monoclinic HfO2S2Ti in P21, no. 4 by r2SCAN+rVV10 => modulus of rigidity (G) 63 GPa, Young's modulus 168 GPa
Zr2P4O13S in C2 by r2SCAN+rVV10 => modulus of rigidity (G) 46 GPa, Young's modulus 114 GPa
cubic AgInZr in F-43m, no. 216 by r2SCAN => modulus of rigidity (G) 45.9 GPa, Young's modulus 120 GPa
Ga2SeS in R3m by r2SCAN => modulus of rigidity (G) 16 GPa, Young's modulus 38 GPa
orthorhombic BrCaCsI3Na in Cmc21, no. 36 by r2SCAN => modulus of rigidity (G) 4 GPa, Young's modulus 12 GPa
AgMgBeAlTe4 in I-4 by r2SCAN+rVV10 => modulus of rigidity (G) 20 GPa, Young's modulus 52 GPa
tetragonal Ag2F8Mg in P4/mcc, no. 124 by r2SCAN => modulus of rigidity (G) 27 GPa, Young's modulus 67 GPa
chalcopyrite As2CdGe by r2SCAN+rVV10 => modulus of rigidity (G) 31 GPa, Young's modulus 80 GPa [experiment: shear modulus 29.5 GPa, Young's modulus 76.2 GPa]